SrCo4P3 [P4/mmm]
functional: r2SCAN
volume: 14.2 Å³ per atom

cubic LiRa2ReO6 [Fm-3m]
functional: PBEsol
volume: 13.9 Å³ per atom

Pb7SnS6Se2 [P2/m], -1.5% biaxial strain in the (100) plane
functional: PBEsol
volume: 25.7 Å³ per atom

tetragonal WIr2Co [I4/mmm]
functional: r2SCAN
volume: 13.9 Å³ per atom

rhombohedral Sc4Ir3 [R-3m]
functional: PBEsol
volume: 18.2 Å³ per atom

ZrCo2In [Fm-3m]
functional: LDA
volume: 14.3 Å³ per atom

monoclinic Li2BaSiSTeSe2 [Cm]
functional: MACE-MPA-0 (machine-learned potential)
volume: 26.5 Å³ per atom

MgHfPtZn [F-43m]
functional: r2SCAN
volume: 16.9 Å³ per atom

B1 CdSe
functional: HSEsol
volume: 22.2 Å³ per atom
lab value: CdSe (P63mc): volume 28.05 Å³/atom (diffraction)

rhombohedral GeI3 [R-3], (10-10) biaxial strain, ε = +1.5%
functional: HSE06+D3
volume: 47.8 Å³ per atom

scheelite HfGeO4
functional: r2SCAN
volume: 10.3 Å³ per atom
lab value: volume 10.34 Å³/atom (diffraction)

Pb3Hg2S4Te [R3m], at 6 GPa
functional: PBEsol
volume: 22.9 Å³ per atom

rhombohedral Sc3CrHf3N8 [R-3m]
functional: PBEsol
volume: 11.5 Å³ per atom

URhGa5 [P4/mmm]
functional: MACE-MPA-0 (machine-learned potential)
volume: 18.4 Å³ per atom

tetragonal K2CaH4 [I4/mmm]
functional: PBEsol
volume: 18.9 Å³ per atom

tetragonal V7Cu [I4/mmm]
functional: MACE-MPA-0 (machine-learned potential)
volume: 13.1 Å³ per atom

hexagonal BaAg2Ga3 [P6/mmm]
functional: PBEsol
volume: 20.8 Å³ per atom

Nb5Te4 [I4/m]
functional: r2SCAN
volume: 22.1 Å³ per atom
lab value: volume 21.63 Å³/atom (diffraction)

tetragonal Zr2VMnGe2 [P-4m2]
functional: MACE-MPA-0 (machine-learned potential)
volume: 16.9 Å³ per atom

orthorhombic Mg3SSeTe [Imm2]
functional: MACE-MPA-0 (machine-learned potential)
volume: 28.1 Å³ per atom

Ta4RhIn [I422]
functional: optB86b-vdW
volume: 18.1 Å³ per atom

ScY2GaN4 [Cmmm]
functional: SevenNet-l3i5 (machine-learned potential)
volume: 13.1 Å³ per atom

hexagonal Kr [P63/mmc], P = 2 GPa
functional: HSE06+D3
volume: 38.1 Å³ per atom

tetragonal Pt4AgZn3 [I4/mmm]
functional: PBEsol
volume: 14.4 Å³ per atom